First-principles data

* BiAlTeCl4 (No. 82): r2SCAN+rVV10 bulk elastic modulus 17 GPa
* HfZr2Ni2Pd2P4 (No. 6): r2SCAN R at λ = 450 nm 46 %, R at λ = 550 nm 48 %, R at λ = 633 nm 51 %, R at λ = 650 nm 52 %
* MgZr4C3 (No. 166): r2SCAN average interband dielectric loss factor ε″ over the 800–2500 nm band 28
* Hf6MnPt2 (No. 38): r2SCAN product of resistivity and electron mean free path along the least favourable axis 39.5 ×10⁻¹⁶ Ω m², degree of spin polarization of the current 11 %
* Ba3GaS4Br (No. 62): r2SCAN+rVV10 C44 27.4 GPa, C55 22.5 GPa, C66 20.6 GPa
* Tl2MoCl6 (I4/mmm): r2SCAN+U+rVV10 Vzz at the Tl nucleus 3.05 ×10²¹ V/m², asymmetry parameter η of the Tl EFG tensor 0.00, Vzz at the Mo nucleus -13.7 ×10²¹ V/m², asymmetry parameter η of the Mo EFG tensor 0.00, magnitude of the Mo quadrupole coupling constant 7.27 MHz, highest nuclear quadrupole resonance frequency of molybdenum 2.18 MHz
* CrMn2Co (Fm-3m): r2SCAN saturation magnetisation μ_0M_s 1.15 T, P(EF) 100 %
* KAgOsBr6 (No. 149): r2SCAN+rVV10 ΔE to next VB (same spin) 0.22 eV
* PrNdO2(CN2) (No. 156): r2SCAN DOS effective mass md* of the conduction band 1.7 m₀, electron effective density of states (Nc) at 300 K 5.7e+19 cm^-3, energy of the next conduction band above the lowest one 1.05 eV, hole effective mass mp* 3.0 m₀, density-of-states mass md* for holes 7.2 m₀, Nv at 300 K 4.9e+20 cm^-3
* C10H6Cl4CuF2N2 (P-1): r2SCAN+rVV10 mean atomic volume 13.0 Å³ per atom
* Ti2Ni (No. 227): r2SCAN mean atomic volume 14.8 Å³ per atom [experiment: volume = 15.11 Å³/atom (diffraction)]
* AcPtBr (No. 164): r2SCAN+rVV10 splitting of the top two valence bands 0.71 eV
* LaCuSnTeSe2 (No. 63): r2SCAN+rVV10 formation energy from the elements -1.01 eV per atom
* BaNiIn4 (No. 63): r2SCAN ε′(633 nm) -11, imaginary part of the relative permittivity at 633 nm 19
* Nb2RuSi2 (No. 12): r2SCAN Im ε_inter at ħω = 0.5 eV 63, Im ε_inter at ħω = 0.75 eV 47, Im ε_inter at ħω = 1 eV 40, Im ε_inter at ħω = 1.25 eV 32, Im ε_inter at ħω = 1.5 eV 30, Im ε_inter at ħω = 2 eV 27
* UBC (No. 63): r2SCAN ε′(633 nm) -0.63, imaginary part of the relative permittivity at 633 nm 22